* InSb3S2Te4 [Pm], +2% biaxial strain in the (001) plane: r2SCAN+rVV10 theoretical band gap 0.4 eV
* Zr4IrRhCo2 [Amm2]: vdW-DF-cx (remark: doubtful: it includes the strain energy of another functional's geometry) formation energy -0.6 eV/atom
* 1T-PdSe₂, uniaxial [11̄00] strain of -1%: DFT-r2SCAN volume 20 Å³/atom [expt.: unstrained PdSe2 (Pbca): volume 21.20 Å³/atom (diffraction)]
* MgAl₂O₄ (magnesium aluminum oxide) [R3m], ε = -3.6% along [112̄0], all other strain components zero: HSEsol electron effective mass 0.45 m_e